DFT results

r2SCAN+rVV10 run on La2SbCl2 [P-3m1] finished: crystallographic density Dx = 5.18 g cm⁻³, energy above the lowest-energy combination of other phases = 38 meV per atom, E_coh per atom = 4.90 eV/atom, density of states at the Fermi level = 0.53 per eV per atom
r²SCAN run on chalcopyrite InCuSe₂ finished: shear modulus = 23 GPa, Young modulus = 62 GPa [experiment: shear modulus 21.81 GPa (polycrystal, 295 K, from pulse-echo speeds of sound), Young's modulus 68.8 GPa (chalcopyrite, ultrasound)]